Simulation summary

## Sr2ScNbO6 [#123]
SevenNet-l3i5 (machine-learned potential) results
cell volume per atom: 13.8 A^3/atom

## In2GaAlO6 [#187], +2% biaxial strain in the (0001) plane
DFT-PBEsol results
E_strained − E_unstrained: 8.059 meV atom⁻¹
average of the two in-plane principal stresses (tension taken as positive): 5.399 GPa

## tetragonal BaTiO3 [#99]
DFT-PBEsol results
cell volume per atom: 12.7 A^3/atom
observed: volume = 12.81 Å³/atom (298 K, diffraction)

## Mg2YCSb [P4/mmm]
PET-OMAD-S (machine-learned potential) results
incompressibility: 79 GPa

## InS [#194], started as P63/mmc
PBE+D3(BJ) results
cell volume per atom: 26.4 A^3/atom
observed: InS (Pnnm): volume = 23.29 Å³/atom (diffraction)

## CeGa3B3 [#160]
DFT-PBEsol results
magnetic moment: 0.16 μ_B/atom

## Si5Ge3Sn2 [#160]
PET-OMAD-S (machine-learned potential) results
cell volume per atom: 23.2 A^3/atom

## Y2Cr5Ga9 [#139]
DFT-PBE results
cell volume per atom: 16.3 A^3/atom

## MgSnO2 [#107]
SevenNet-l3i5+D3(BJ) (machine-learned potential) results
incompressibility: 63 GPa

## Hf3Nb3C2N4 [C2/m], C2/m order with 50% unlike pairs
DFT-r2SCAN results
DOS near EF (about ±0.4 eV): 0.333 states/eV per atom

## PbZrBr6, sheet, -3% biaxial strain in its plane
rSCAN results
E_vac − E_CBM: 4.26 eV

## InGaAsSb [#160], +1.2% biaxial strain in the (0001) plane
MACE-MPA-0 (machine-learned potential) results
E_strained − E_unstrained: 2.453 meV atom⁻¹
average of the two in-plane principal stresses (tension taken as positive): 1.086 GPa